Calculated properties

| Compound | Space group | System | Method | Remark | Result | observed |
|---|---|---|---|---|---|---|
| Ge2Pt | Pnnm, No. 58 | - | PBEsol | - | wavenumber of the lowest-lying optical phonon at the Brillouin zone centre (negative if imaginary) 65.83 cm-1 | - |
| AlCNbTi | P-3m1, No. 164 | under uniaxial strain of -1.5% in the [0001] direction | r²SCAN | - | average Poisson strain 0.356 % | - |
| C15 CaIr2 | - | - | PBE | - | Poisson's ratio (Voigt–Reuss–Hill average) 0.334; longitudinal wave velocity of the polycrystalline aggregate 4.404 km s⁻¹; transverse elastic wave velocity in the polycrystal 2.201 km s⁻¹; Debye temperature from elastic constants 279.7 K | - |
| TaWS4 | - | sheet, +2.25% uniaxial strain in its plane, at right angles to a shortest lattice vector | PET-OMAD-S (machine-learned potential) | - | E(ε) − E(0) 4.753 meV/atom; uniaxial membrane stress (negative in compression) 2.244 N/m | - |
| CsCrF5 | Pmc21 | - | r²SCAN | - | magnetic moment 0.00 μB/atom | - |
| GePt2Si | Pmn21, No. 31 | at 10 GPa | PBEsol | - | electronic density of states near the Fermi level (within about 0.2 eV) 0.223 states/eV per atom | - |
| sylvite (ClK) | - | - | LDA | - | volume per atom 28.0 Å3/atom | volume 30.94 Å³/atom (diffraction) |
| Al3P2As | Cm | - | HSE06@PBE | - | calculated VBM–CBM gap 2.19 eV | - |
| Cd2Pb2S5Sn | R3m, No. 160 | - | PET-MAD-S 1.6 (machine-learned potential) | - | bulk modulus B 63 GPa | - |
| Zr3Ti3In2C2 | P-4m2 | +2.25% biaxial strain in the (001) plane, other dimensions held | PBEsol | - | electronic density of states near the Fermi level (within about 0.2 eV) 0.699 states/eV per atom; E(ε) − E(0) 18.14 meV/atom; direction-averaged in-plane stress σip (positive for tension) 7.315 GPa | - |
| Mg3S2Se | P-3m1, No. 164 | - | LDA | without LO-TO splitting | highest optical phonon frequency at Γ 372 cm-1 | - |
| Mg2Ni | Fm-3m, No. 225 | - | LDA | - | calculated density 3.312 g/cm3; mean nearest-neighbour distance 2.595 Å; lattice parameter a 5.992 Å; minimum distance from Ni to any other atom 2.595 Å | Mg2Ni (hexagonal, P6222): density 3.43 g/cm³ (calculated from unit cell) |
| Cd2Se3Zn | I-4m2, No. 119 | - | PBE | - | isotropic shear modulus μ (Hill approximation) 17.83 GPa; Young's modulus E in the Hill approximation 47.66 GPa; stiffness matrix element C11 77.13 GPa; stiffness matrix element C12 26.09 GPa; stiffness matrix element C13 41.39 GPa | - |
| Cu2NiPt | C2/m, No. 12 | - | LAK | doubtful: it includes the strain energy of another functional's geometry | formation energy from the elements -0.07 eV atom⁻¹ | - |
| SnC3 | P-4m2 | - | PBEsol | - | formation energy from the elements 1.42 eV atom⁻¹ | - |
| PtS2Se2Sn | Pm, No. 6 | - | PBE+D3(BJ) | doubtful: the gap is so narrow that the bands may be inverted | hole effective mass (harmonic mean over directions) 0.299 m_e | - |